DFT results

MnPSe3 (R-3, no. 148) by PET-OMat-S (machine-learned potential) (remark: not the ground state; doubtful: it includes the strain energy of another functional's geometry) → formation energy -0.26 eV/atom
monoclinic In2Ge2O7 (110) surface, slab thickness = 16.0 Å by DFT-PBE → computed band gap 1.48 eV [experiment: bulk In2Ge2O7 (C2/m): band gap = 4.43 eV]
ScGaAl2O6 (R3, no. 146), neutral vacancy on the Sc sublattice (VSc), cell size N_atoms = 40 by DFT-PBEsol → net spin moment of the cell 3.001 μB, largest spin moment on one atom 0.378 μB
PbWS4 (001) surface (I4_1/a, no. 88), slab thickness = 15.5 Å by DFT-PBEsol → ionization potential 6.05 eV
W7Ta (P-4m2, no. 115) by DFT (r2SCAN) → lattice constant a 5.082 Å, lattice constant c 5.085 Å, density 18.56 g/cm³, mean distance to the nearest neighbour 2.613 Å, mean distance from Ta to its 14 nearest neighbours 2.953 Å
W3MoS8 (Imm2, no. 44), neutral vacancy on the W sublattice (VW) (site 1 of 2), cell size N_atoms = 24 by PBE+D3(BJ) → mean outward shift of the defect site's first shell of neighbours -0.011 Å, largest shift of a host atom 0.423 Å
SiC2 (11-20) surface (P-3m1, no. 164), slab thickness = 8.7 Å by DFT-PBEsol → work function 4.90 eV
C (R-3m, no. 166), As at a substitutional site (AsC), +0.5% biaxial strain in the (111) plane, 1/32 doping by DFT-PBEsol → substitution energy 9.60 eV
K2PtH4 (100) surface (I4/mmm, no. 139), slab thickness = 14.2 Å by DFT-PBEsol → distance between the film's outermost nuclei 13.51 Å, shortest distance between two atoms 1.639 Å
WMo3N4 (P-3m1), neutral Mo vacancy (site 1 of 2), 32-atom cell by DFT-PBE → mean outward shift of the defect site's first shell of neighbours 0.031 Å, largest shift of a host atom 0.182 Å
KSn4P3O12 (R3c) by DFT-PBE → volume 18.5 Å³/atom [experiment: volume = 16.74 Å³/atom (293 K, diffraction)]
Ru3IrNi2Al6 (P4mm, no. 99), Zn substitutional on Ni (ZnNi) (site 2 of 2), 1 of 4 replaced by DFT-PBE (remark: doubtful: the average over energy may be far from the value at the Fermi level itself, and can even change the other way) → density of states within about 0.4 eV of the Fermi level 0.353 states/eV per atom
CoNi2Si6 (P-3m1, no. 164), neutral vacancy on the Si sublattice (VSi) (next to 1 Co and 3 Ni), cell size N_atoms = 36 by DFT-PBE → density of states within about 0.4 eV of the Fermi level 0.253 states/eV per atom
Mo4SSeTe6 (Pm, no. 6), ultrathin sheet, thickness of 2 layers by PBE+D3(BJ) → computed band gap 0.00 eV
In5AlAs6 (P3m1), neutral As vacancy (site 3 of 6), 36-atom cell by PBEsol0 (remark: doubtful) → net spin moment of the cell 0.997 μB
PdPtF6 (11-20) surface (R-3, no. 148), slab thickness = 5.3 Å by DFT-PBEsol → density of states within about 0.2 eV of the Fermi level 1.447 states/eV per atom
CoFe, (100)-oriented film, ca. 8 Å thick, outermost iron exchanged for platinum by DFT (r2SCAN) → work function 4.81 eV
ScAl3O6 (R3, no. 146), neutral vacancy on the Al sublattice (VAl) (site 2 of 3), cell size N_atoms = 40 by DFT-PBEsol → net spin moment of the cell 2.999 μB, largest spin moment on one atom 0.327 μB
CrB (Cmcm), W substituting for Cr, 1 in 12 by DFT (r2SCAN) → density of states within about 0.4 eV of the Fermi level 0.618 states/eV per atom
In2Al3Sb5 (R3m, no. 160) by DFT-PBEsol → computed smallest direct gap 0.548 eV
rocksalt HfC (001) surface, slab thickness = 11.6 Å by DFT-PBEsol → work function 4.28 eV [experiment: HfC (Fm-3m): work function = 3.4 eV]
zircon-type HfSiO4 (110) surface, slab thickness = 9.4 Å by DFT-PBE → computed band gap 4.42 eV [experiment: bulk HfSiO4 (amorphous): band gap = 6.0 eV]
Ga2AlSb3 (100) surface (Imm2, no. 44), slab thickness = 6.5 Å by DFT (r2SCAN) → surface energy 0.62 J/m2
Co5Pt4Pd (P4/mmm, no. 123), Au substitutional on Pt (AuPt) (site 1 of 2), with 25% gold by DFT-PBEsol → density of states within about 0.4 eV of the Fermi level 1.230 states/eV per atom, spin polarisation near the Fermi level -63.76 %, net spin moment of the cell 10.47 μB, largest spin moment on one atom 1.828 μB